DFT results

[r2SCAN meta-GGA] AgZn₂Au in P4/mmm: computed band-gap energy = 0.00 eV
[HSE06 hybrid DFT] InGa3P4 in P-4m2, on the lattice of InAl3P4: computed band-gap energy = 2.20 eV
[GLLB-SC] hexagonal LiO in P63/mmc, -0.75% uniaxial strain along [1-100]: computed band-gap energy = 4.66 eV [experiment: unstrained LiO (P63/mmc): optical gap = 3.0 eV (powder, 295 K, UV/Vis diffuse reflectance)]
[DD-PBE0] C₁₀H₁₀Cl₄N₂Pt in C2/m, 1.5 GPa: computed band-gap energy = 2.95 eV
[optB88-vdW] lanthanum lutetium oxide (LaLuO₃) in P3m1: computed band-gap energy = 4.14 eV [experiment: LaLuO3 (perovskite, Pnma): optical gap = 5.6 eV]
[DFT-LDA] hexagonal barium fluoride, 12 GPa: computed band-gap energy = 5.56 eV [experiment: BaF2 (phase not stated) at ambient pressure: band gap = 10.75 eV (4.2 K, direct, from n = 1, 2 exciton series extrapolation, exciton series in ε2)]
[rev-vdW-DF2] molybdenum ditelluride (MoTe₂) in P2₁/m, 1 GPa: computed band-gap energy = 0.00 eV [experiment: MoTe2 (1T', P21/m): optical gap = 0.06 eV (monolayer, mechanically exfoliated, approximate, FTIR absorption)]
[r2SCAN-L] ZrMoSe4 in Cm: computed band-gap energy = 0.00 eV
[optB88-vdW] AgI₃ in R-3m: computed band-gap energy = 0.00 eV
[HSE12] SrMg3SnN4 in Cm: computed band-gap energy = 2.40 eV
[LDA+SOC] UCoP2 in P4/nmm, +3% uniaxial strain along [001], other dimensions held: computed band-gap energy = 0.00 eV
[DFT-LDA] magnesium metasilicate (MgSiO₃) in P2₁/c, +1% (100) biaxial strain: computed band-gap energy = 4.75 eV [experiment: unstrained MgSiO3 (enstatite, Pbca): band gap = 8.8 eV (300 K, normal-incidence specular reflectance)]
[SCAN0] Pb₃P₂Se₆ in P-3, uniaxial strain ε = -2% along [1-100]: computed band-gap energy = 2.08 eV
[r2SCAN meta-GGA] MgBe₄Te₅ in I-4m2: computed band-gap energy = 2.37 eV
[MS0] SnSSe in Pm: computed band-gap energy = 0.97 eV [experiment: SnSSe (alloy, P-3m1): band gap = 1.59 eV (nanostructure, diffuse reflectance)]
[HISS] ZnMoN2 in P3m1: computed band-gap energy = 0.00 eV
[r2SCAN-L] NiPt₂Fe₃ in C2/m, 9 GPa: computed band-gap energy = 0.00 eV
[HSE06 hybrid DFT] Mn₄Pt₃ in R3 (remark: not the ground state): computed band-gap energy = 0.00 eV
[DFT (PBEsol)] Sr3AsClBr2 in P4/mmm, +1% biaxial strain in the (001) plane: computed band-gap energy = 1.42 eV
[r2SCAN meta-GGA] NiPdPt₂Co₂ in P4mm, -0.75% (001) biaxial strain: computed band-gap energy = 0.00 eV
[HSE06 hybrid DFT] Pt₅V₃ in Cmmm: computed band-gap energy = 0.00 eV
[r2SCAN meta-GGA] Zn₃PbSe₃Te in Imm2: computed band-gap energy = 0.76 eV
[MS-PBEl] NiFe₃Co₄ in P-4m2: computed band-gap energy = 0.00 eV
[M05-2X] V₂BiGaO₈ in P-1: computed band-gap energy = 6.17 eV
[HSE06 hybrid DFT] OsLaRa₂O₆ in Fm-3m, under biaxial strain of +3% in the (001) plane, other dimensions fixed: computed band-gap energy = 1.93 eV
[HSE06 hybrid DFT] CsDyS2 in R-3m, on the lattice of CsLuS2: computed band-gap energy = 0.00 eV
[M06-SX] CsCl-type strontium telluride in Pm-3m, 2 GPa: computed band-gap energy = 0.99 eV [experiment: SrTe (Fm-3m) at ambient pressure: smallest direct gap = 3.6 eV (optical spectroscopy)]
[HISS] La3NbO7 in Pnma, +2.4% biaxial strain in the (100) plane: computed band-gap energy = 5.23 eV [experiment: unstrained La3NbO7 (phase not stated): band gap = 3.9 eV (powder)]
[SCAN0] InNaSe₂ in I-42d, fixed NaInS₂ cell: computed band-gap energy = 3.59 eV
[r2SCAN meta-GGA] In₂Ir₂Fe₂TiZr in P-4m2, fixed ZrTiFe₂Ir₂Al₂ cell: computed band-gap energy = 0.00 eV
[WC] CdSe₂ in Fm-3m: computed band-gap energy = 0.00 eV
[HSE06 hybrid DFT] Y₄C₃ in I-43d, 1.5 GPa: computed band-gap energy = 1.10 eV